First-principles data

Q: What does PBEsol give for NbNiGe (F-43m) (remark: without LO-TO splitting)?
A: The top zone-centre optical mode is 250 1/cm.

Q: What does r²SCAN give for Li3Tl (Fm-3m) (+1% biaxial strain in the (111) plane) (remark: without LO-TO splitting)?
A: The top zone-centre optical mode is 350 1/cm.

Q: What does HSE06 give for TaRu3 (P63/mmc) (remark: without LO-TO splitting)?
A: The top zone-centre optical mode is 241 1/cm.

Task: estimate the r²SCAN result for In2Ga5P7 (I-4m2) (remark: without LO-TO splitting).
Answer: top zone-centre optical mode 379 1/cm

Task: estimate the PET-MAD-S 1.6 (machine-learned potential) result for CdZn3S3Se (R3m) (+1.5% shear strain between [0001] and [11-20]) (remark: without LO-TO splitting).
Answer: top zone-centre optical mode 331 1/cm

Task: estimate the r²SCAN result for NH4I (Imm2) (on the lattice of NH4At) (remark: without LO-TO splitting).
Answer: top zone-centre optical mode 3433 1/cm

Q: What does PBEsol give for Zr3P2O3 (Cmcm) (remark: without LO-TO splitting)?
A: The top zone-centre optical mode is 631 1/cm.

Q: What does PET-MAD-S 1.6 (machine-learned potential) give for BaMg2Au2 (I4/mmm) (remark: without LO-TO splitting)?
A: The top zone-centre optical mode is 247 1/cm.

Q: What does PBEsol give for LaYMo2N6 (Pm) (+1.2% uniaxial strain along [001]) (remark: without LO-TO splitting)?
A: The top zone-centre optical mode is 928 1/cm.

As measured, PbO2 (P42/mnm) at ambient pressure has a highest zone-centre phonon of 653 cm⁻¹ (Raman).
Q: What does PBEsol give for PbO2 (Pnnm) (at 4.5 GPa) (remark: without LO-TO splitting)?
A: The top zone-centre optical mode is 641 1/cm.

Measurements on HgS (F-43m) find a highest zone-centre phonon of 177 cm⁻¹ (film, optical spectra).
Task: estimate the PBEsol result for beta-HgS (F-43m) (+2.4% shear strain between [110] and [001]) (remark: without LO-TO splitting).
Answer: top zone-centre optical mode 172 1/cm

Task: estimate the PBEsol result for Ba2PtSe (P4/mmm) (remark: without LO-TO splitting).
Answer: top zone-centre optical mode 133 1/cm

Q: What does r²SCAN give for SrSc2O4 (Ama2) (+0.5% biaxial strain in the (010) plane) (remark: without LO-TO splitting)?
A: The top zone-centre optical mode is 733 1/cm.

Task: estimate the r²SCAN result for L12 Pt3In (Pm-3m) (+0.8% biaxial strain in the (111) plane) (remark: without LO-TO splitting).
Answer: top zone-centre optical mode 180 1/cm

Task: estimate the PBEsol result for YPO2S (P3m1) (remark: without LO-TO splitting).
Answer: top zone-centre optical mode 715 1/cm

Task: estimate the PBEsol result for Cd6Te5Se (Cm) (+0.75% biaxial strain in the (010) plane) (remark: without LO-TO splitting).
Answer: top zone-centre optical mode 172 1/cm

Task: estimate the r²SCAN result for Na2ZnSiS4 (I-4) (remark: without LO-TO splitting).
Answer: top zone-centre optical mode 517 1/cm

Q: What does PET-OMat-S (machine-learned potential) give for cubic perovskite BaMoO3 (Pm-3m) (+0.5% uniaxial strain along [001]) (remark: without LO-TO splitting)?
A: The top zone-centre optical mode is 474 1/cm.

Task: estimate the r²SCAN result for Al3NPAs (Imm2) (remark: without LO-TO splitting).
Answer: top zone-centre optical mode 535 1/cm

Q: What does PET-MAD-S 1.6 (machine-learned potential) give for Pb7Se5Te2 (R-3m) (remark: without LO-TO splitting)?
A: The top zone-centre optical mode is 145 1/cm.

Q: What does PBEsol give for KCaI2Br (P1) (remark: without LO-TO splitting)?
A: The top zone-centre optical mode is 203 1/cm.

Q: What does SevenNet-0 (machine-learned potential) give for NiLi (Pm-3m) (remark: without LO-TO splitting)?
A: The top zone-centre optical mode is 450 1/cm.

Q: What does PBEsol give for Pb2CdSe2Te (P-3m1) (remark: without LO-TO splitting)?
A: The top zone-centre optical mode is 145 1/cm.

Task: estimate the PET-OMat-S (machine-learned potential) result for Ni2Zn2Ge (P-3m1) (remark: without LO-TO splitting).
Answer: top zone-centre optical mode 260 1/cm